First-principles data

Task: estimate the hybrid DFT (HSE06) result for Ge6SiC (R3m) (uniaxial ε_[0001] = +1%, ε⊥ = 0).
Answer: calculated Eg 0.0 eV

Task: estimate the DFT (r2SCAN) result for Ba2IrO4 (I4/mmm) (+1.2% shear strain between [100] and [001]).
Answer: calculated Eg 0.0 eV
Experiment gives Ba2IrO4 (I4/mmm) a band gap of 0.11 eV (film, 295 K, optical absorption edge).